Crystal; Space group; Case; Functional; Remark; Result; experimental value
As2Ga2In3P3; No. 44; biaxial ε∥ = +0.5%, (001) plane; GGA-PBEsol; -; average volume per atom 24.3 Å^3/atom; -
delafossite AgTaN2; R-3m; +2% biaxial strain in the (0001) plane; r2SCAN meta-GGA; -; "unit-cell edge length a 3.205 Å; c 18.73 Å; ρ 9.473 g/cm^3; mean NN distance 2.101 Å; minimum distance from Ag to its nearest neighbors 2.096 Å; largest Ag–ligand distance in the first coordination shell 2.096 Å"; unstrained AgTaN2 (R-3m): a = 3.141, c = 18.81 Å (powder)
HfWGe2Si2; C2; -; PET-OMat-S (machine-learned potential); without LO-TO splitting; top zone-centre optical mode 372 1/cm; -
FNSn; No. 216; -; GW (G₀W₀@PBE); -; calculated band gap Eg 0.82 eV; -